DFT (PBEsol) run on α-TiAu (remark: without LO-TO splitting) finished: highest phonon wavenumber at q = 0 (without LO–TO splitting) = 290 1/cm
PET-OMAD-S (machine-learned potential) run on Cu2HgGeSe2Te2 (Fmm2, #42) finished: ΔH_f = -0.14 eV atom⁻¹
HSE06 hybrid DFT run on Cs2K2Mg4Bi3Sb (I4mm, #107) finished: lowest q = 0 optical phonon frequency ν_opt (minus sign if imaginary) = 50.91 1/cm
r2SCAN meta-GGA run on BaCa2SeO6 (R-3, #148), under biaxial strain of +2% in the (0001) plane, other dimensions fixed finished: ⟨d_NN⟩ = 2.028 Å, shortest Se–neighbor distance in the first coordination shell = 1.832 Å, longest Se bond length in the first coordination shell = 1.832 Å
PET-MAD-S 1.6 (machine-learned potential) run on Fr6H2BrCl3 (Cm, #8), (100) plane strained biaxially by +1.5% finished: ΔE vs. the undeformed cell = 1.129 meV atom⁻¹, average in-plane normal stress (+ tensile, − compressive) = 0.282 GPa
r2SCAN meta-GGA run on ordered MgSe0.75Te0.25 (Cm, #8) finished: cell volume per atom = 28.0 A^3/atom
HISS run on Ga8As5Sb3 (R3m) finished: calculated band gap = 0.45 eV
PET-OMAD-S (machine-learned potential) run on TaNb2W2Mo (Amm2, #38) finished: ΔH_f = -0.06 eV atom⁻¹
SevenNet-0 (machine-learned potential) run on CoSi2Al6 (P-62m) finished: elastic modulus C44 = 5.91 GPa, Hill-averaged Poisson ratio = 0.430, longitudinal wave speed c_L in a polycrystal = 5.435 km/s, speed of sound (shear waves, polycrystal) = 1.900 km/s, θ_D^el = 258.7 K
DFT (PBEsol) run on LiAgB2O4 (I-4, #82) finished: calculated lowest direct band-gap energy E_dir = 3.353 eV
r2SCAN meta-GGA run on Ba2YAuO6 (Fm-3m, #225) (remark: doubtful) finished: conduction-band effective mass = 0.50 m_0
DFT (PBEsol) run on Lu2SbO2 (I4/mmm) finished: cell volume per atom = 18.0 A^3/atom
DFT (PBEsol) run on Ba4TeO3 (Pm-3m, #221) finished: cell volume per atom = 27.8 A^3/atom
SevenNet-0 (machine-learned potential) run on Ni2SiO4 spinel, (110) plane strained biaxially by +1.6% finished: ΔE vs. the undeformed cell = 4.462 meV atom⁻¹, average in-plane normal stress (+ tensile, − compressive) = 4.641 GPa
r2SCAN meta-GGA run on OsAlCl6 (R-3m, #166), in the OsTlCl6 lattice finished: highest Gamma-point phonon wavenumber of the calculated cell = 410.8 1/cm, largest atomic spin magnetic moment = 1.790 μ_B
HSE06 hybrid DFT run on V2MoCr (Fm-3m, #225) finished: lowest q = 0 optical phonon frequency ν_opt (minus sign if imaginary) = 249.4 1/cm
r²SCAN+SOC run on In2Ga2SbAs3 (Cm, #8) finished: cell volume per atom = 27.0 A^3/atom
r2SCAN meta-GGA run on Nb2Mn3Sn (R-3m, #166) finished: ΔH_f = 0.04 eV atom⁻¹
DFT (PBEsol) run on BaNiF6 (R-3m, #166), under uniaxial strain of +2% in the [1-100] direction (remark: without LO-TO splitting) finished: highest phonon wavenumber at q = 0 (without LO–TO splitting) = 615 1/cm
r2SCAN meta-GGA run on B19 TiPt (Pmma), +1.5% uniaxial strain along [001] finished: lowest q = 0 optical phonon frequency ν_opt (minus sign if imaginary) = 68.25 1/cm
PBE0-1/3 run on MgBi2O6 (P42/mnm, #136), under uniaxial strain of +2% in the [001] direction finished: calculated lowest direct band-gap energy E_dir = 2.249 eV; vs lab value: MgBi2O6 (P42/mnm): optical gap 1.8 eV (at an unstated temperature, on a degenerate n-type polycrystal)
r2SCAN meta-GGA run on BaCa2P2 (P-3m1), +3% uniaxial strain along [11-20] finished: calculated lowest direct band-gap energy E_dir = 1.834 eV
HSE06 hybrid DFT run on SrIn2P2 (R-3m, #166) finished: ΔH_f = -0.71 eV atom⁻¹
DFT (PBEsol) run on Ba2SrCdS4 (P2/m, #10) finished: orientationally averaged effective hole mass (harmonic average) = 0.554 m_0, Hill shear modulus = 22.16 GPa, Young's modulus (Voigt–Reuss–Hill average) = 58.29 GPa, Hill-averaged Poisson ratio = 0.315, longitudinal wave speed c_L in a polycrystal = 4.223 km/s
r2SCAN meta-GGA run on NbCu4 (I4/m) finished: ΔH_f = 0.12 eV atom⁻¹
DFT (PBEsol) run on TiPdPb (F-43m, #216) finished: elastic modulus C44 = 47.91 GPa, Hill-averaged Poisson ratio = 0.346, longitudinal wave speed c_L in a polycrystal = 4.212 km/s, speed of sound (shear waves, polycrystal) = 2.043 km/s, θ_D^el = 251.3 K
DFT (PBEsol) run on Ag2Al (Fm-3m) (remark: without LO-TO splitting) finished: highest phonon wavenumber at q = 0 (without LO–TO splitting) = 270 1/cm
r2SCAN meta-GGA run on AgInSe2 (R-3m, #166), under uniaxial strain of +0.75% in the [1-100] direction finished: N(E) within ~0.2 eV of E_F = 0.213 states/eV per atom, avg. Fermi velocity v_F = 3.466 10⁵ m/s, ΔE vs. the undeformed cell = 0.297 meV atom⁻¹, uniaxial normal stress (compression negative) = 0.585 GPa
BEEF-vdW run on MnFe2Ni (R-3m, #166) finished: magnetic moment per atom = 2.26 μB/atom
r2SCAN meta-GGA run on Be2Mg2SeTe3 (R3m, #160) (remark: without LO-TO splitting) finished: highest phonon wavenumber at q = 0 (without LO–TO splitting) = 512 1/cm
MACE-MPA-0 (machine-learned potential) run on Ba2AgO3 (Immm, #71) finished: Hill shear modulus = 34.47 GPa, Young's modulus (Voigt–Reuss–Hill average) = 89.42 GPa, Hill-averaged Poisson ratio = 0.297, longitudinal wave speed c_L in a polycrystal = 4.360 km/s, speed of sound (shear waves, polycrystal) = 2.343 km/s, θ_D^el = 292.0 K
PET-MAD-S 1.6 (machine-learned potential) run on WMo2Pt (Ama2, #40) finished: cell volume per atom = 15.5 A^3/atom